DFT results

At the GGA-PBE level, Ge3Si (#115) shows a lattice parameter a of 4.021 Å, a lattice parameter c of 5.684 Å, a density of 4.445 g/cm3 and an average nearest-neighbor distance of 2.452 Å.
According to GGA-PBEsol, Zn5STe4 (#160) has a lattice parameter a of 4.201 Å, a lattice parameter c of 51.34 Å, a density of 5.519 g/cm3, an average nearest-neighbor distance of 2.533 Å, a minimum first-shell distance around Te of 2.596 Å and a distance from tellurium to the furthest atom in its first coordination sphere of 2.628 Å.
According to GGA-PBE, Tm2HfV2Sb6 (#59) has a lattice parameter a of 5.795 Å, a cell parameter along the b axis of 8.777 Å and a lattice parameter c of 10.06 Å.
At the GGA-PBEsol level, Y2ScInN4 (#12) (uniaxial strain ε = +2.4% along [001]) shows a lattice parameter a of 10.86 Å, a cell parameter along the b axis of 3.325 Å, a lattice parameter c of 5.947 Å, a density of 6.171 g/cm3, an average nearest-neighbor distance of 2.323 Å and a minimum first-shell distance around In of 2.342 Å.
At the GGA-PBEsol level, K2TaNbO6 (P4mm) shows a lattice parameter a of 5.632 Å, a lattice parameter c of 4.015 Å, a density of 5.842 g/cm3, an average nearest-neighbor distance of 2.121 Å and a minimum distance from Nb to any other atom of 1.877 Å.
At the PBE+D3(BJ) level, BiSb3Te6 (R3m) (+2.4% uniaxial strain along [1-100]) shows a lattice parameter a of 4.374 Å, a lattice parameter c of 59.27 Å, a density of 6.902 g/cm3, an average nearest-neighbor distance of 3.053 Å, a minimum first-shell distance around Bi of 3.063 Å and a distance from bismuth to the furthest atom in its first coordination sphere of 3.241 Å.
According to GGA-PBE, BaMnPd3B (#62) has a lattice parameter a of 6.090 Å, a cell parameter along the b axis of 5.995 Å and a lattice parameter c of 11.92 Å.
At the GGA-PBEsol level, 211 MAX phase Nb2AlC shows a lattice parameter a of 3.090 Å, a lattice parameter c of 13.84 Å, a density of 6.525 g/cm3, an average nearest-neighbor distance of 2.340 Å, a minimum first-shell distance around C of 2.168 Å and a distance from carbon to the furthest atom in its first coordination sphere of 2.168 Å. Measurements on Nb2AlC (P63/mmc) find a = 3.1, c = 13.8 Å (MAX phase) and a density of 6.5 g/cm³ (theoretical density from lattice parameters).
At the GGA-PBEsol level, AgAl7 (C2/m) (at 3 GPa) shows a lattice parameter a of 9.763 Å, a cell parameter along the b axis of 5.637 Å, a lattice parameter c of 4.843 Å, a density of 3.913 g/cm3, an average nearest-neighbor distance of 2.794 Å and an Ag-site bond length averaged over the 12 nearest neighbours of 2.814 Å.
According to GGA-PBEsol, Ni7Si4 (#187) (-0.5% (0001) biaxial strain) has a lattice parameter a of 3.802 Å, a lattice parameter c of 9.728 Å, a density of 7.133 g/cm3, an average nearest-neighbor distance of 2.285 Å, a minimum first-shell distance around Si of 2.195 Å and a distance from silicon to the furthest atom in its first coordination sphere of 2.520 Å.
According to GGA-PBE, Ba2BiSbS6 (C2/m) (+3% uniaxial strain along [100]) has a lattice parameter a of 12.87 Å, a cell parameter along the b axis of 7.200 Å, a lattice parameter c of 7.471 Å, a density of 4.746 g/cm3, an average nearest-neighbor distance of 2.692 Å and a minimum first-shell distance around Bi of 2.760 Å.
According to PBE+U, VSbO3 (Cc) has a lattice parameter a of 9.876 Å, a cell parameter along the b axis of 5.716 Å, a lattice parameter c of 5.877 Å and an interaxial angle β in the conventional cell of 124.0 °.
According to GGA-PBE, MgPbZnS3 (Imm2) (at 2 GPa) has a lattice parameter a of 3.752 Å, a cell parameter along the b axis of 5.627 Å, a lattice parameter c of 11.47 Å, a density of 5.389 g/cm3, an average nearest-neighbor distance of 2.567 Å and a minimum first-shell distance around Mg of 2.538 Å.
At the GGA-PBE level, InGa3Al2N6 (#8) (+1% (001) biaxial strain) shows a lattice parameter a of 12.09 Å, a cell parameter along the b axis of 3.272 Å, a lattice parameter c of 7.663 Å, a density of 5.245 g/cm3, an average nearest-neighbor distance of 1.952 Å and a minimum first-shell distance around In of 2.110 Å.
According to GGA-PBEsol, Sr3CoIrO6 (R-3c) has a lattice parameter a of 9.551 Å, a lattice parameter c of 11.00 Å, a density of 6.992 g/cm3, an average nearest-neighbor distance of 2.147 Å, a minimum first-shell distance around O of 2.021 Å and a distance from oxygen to the furthest atom in its first coordination sphere of 2.134 Å. Experimentally, it has a = 9.598, c = 11.138 Å (4 K, neutron powder diffraction).
At the rev-vdW-DF2 level, Mn2Sb2O5 (#164) (under 4.5 GPa) shows a lattice parameter a of 3.316 Å, a lattice parameter c of 12.21 Å, a density of 6.188 g/cm3, an average nearest-neighbor distance of 2.194 Å, a minimum first-shell distance around Sb of 2.176 Å and a distance from antimony to the furthest atom in its first coordination sphere of 2.176 Å.
According to GGA-PBE, ZrMo3Fe3Si6 (Cmm2) (at 15 GPa) (remark: not the ground state) has a lattice parameter a of 4.984 Å, a cell parameter along the b axis of 8.793 Å, a lattice parameter c of 7.956 Å, a density of 6.812 g/cm3, an average nearest-neighbor distance of 2.452 Å and a minimum first-shell distance around Fe of 2.404 Å.
At the rev-vdW-DF2 level, In2Al4N5Sb (#156) (under 2 GPa) shows a lattice parameter a of 3.184 Å, a lattice parameter c of 19.39 Å, a density of 5.162 g/cm3, an average nearest-neighbor distance of 2.017 Å, a minimum first-shell distance around In of 2.063 Å and a distance from indium to the furthest atom in its first coordination sphere of 2.257 Å.
According to GGA-PBE, LuNiIn2Al2 (#63) has a lattice parameter a of 4.271 Å, a cell parameter along the b axis of 15.93 Å and a lattice parameter c of 6.907 Å.
According to GGA-PBEsol, GeSi4C5 (#82) has a lattice parameter a of 6.955 Å, a lattice parameter c of 4.400 Å, a density of 3.823 g/cm3 and an average nearest-neighbor distance of 1.895 Å.
According to PBE+U, CoCrSbO6 (#102) has a lattice parameter a of 4.572 Å and a lattice parameter c of 9.215 Å.
According to PBE+D3(BJ), Sn2Re2S7Se (P3m1) has a lattice parameter a of 3.437 Å, a lattice parameter c of 23.47 Å, a density of 6.316 g/cm3, an average nearest-neighbor distance of 2.505 Å, a minimum first-shell distance around Se of 2.531 Å and a distance from selenium to the furthest atom in its first coordination sphere of 2.531 Å.
According to GGA-PBE, Ca2Zn3O5 (#71) (under 8 GPa) has a lattice parameter a of 3.099 Å, a cell parameter along the b axis of 4.134 Å, a lattice parameter c of 18.09 Å, a density of 5.107 g/cm3, an average nearest-neighbor distance of 2.067 Å and a minimum first-shell distance around O of 1.908 Å.
At the GGA-PBEsol level, AlTaO4 (#36) (under 5 GPa) shows a lattice parameter a of 3.609 Å, a cell parameter along the b axis of 15.85 Å, a lattice parameter c of 4.831 Å, a density of 6.539 g/cm3 and an average nearest-neighbor distance of 1.835 Å. As measured, AlTaO4 (alumotantite, Pbcn) at ambient pressure has a density of 7.47 g/cm³.